formula  space group  functional  V/N [Å3/atom]  experimental value
chalcopyrite MgSiP$_2$  -  hybrid DFT (HSE06)  20.8  volume = 20.65 Å³/atom (diffraction)
Li1 Pd6 Zr1  P4/mmm  DFT (r2SCAN)  15.3  -
Br1 F1 Ge1  Pnma  r²SCAN+rVV10  23.5  -
Sc2Ir5SiB2  P4/mbm  DFT (r2SCAN)  13.1  volume = 13.06 Å³/atom (diffraction)